C2SbTh2 (C2/c, monoclinic) was studied in the RPA on the volume (on r2SCAN's orbitals), where its V_RPA equals 21.82 Å³/atom.

Ag2Cl3Li (P-3m1, trigonal) was studied in the RPA on the volume (on r2SCAN's orbitals), where its V_RPA equals 19.65 Å³/atom.

Within the RPA on the volume (on PBEsol's orbitals), InNaO (Cmcm, orthorhombic) is found to have a V_RPA of 17.06 Å³/atom.

Within the RPA on the volume (on r2SCAN's orbitals), MAB phase Mn2AlB2 (Cmmm) is found to have a V_RPA of 9.59 Å³/atom. In the lab, it shows a volume of 9.35 Å³/atom (diffraction).

Ba2SiTe4 (P2_1/m, monoclinic) was studied in the RPA on the volume (on r2SCAN's orbitals), where its V_RPA equals 37.07 Å³/atom.

Ni9Sb2Si (P4/mmm, tetragonal) was studied in the RPA on the volume (on r2SCAN's orbitals), where its V_RPA equals 12.22 Å³/atom.

Nb7Ru6B8 (P6/m) was studied in the RPA on the volume (on r2SCAN's orbitals), where its V_RPA equals 11.71 Å³/atom.

Within the RPA on the volume (on r2SCAN's orbitals), BiLi2S3 (P-1, triclinic) is found to have a V_RPA of 21.32 Å³/atom.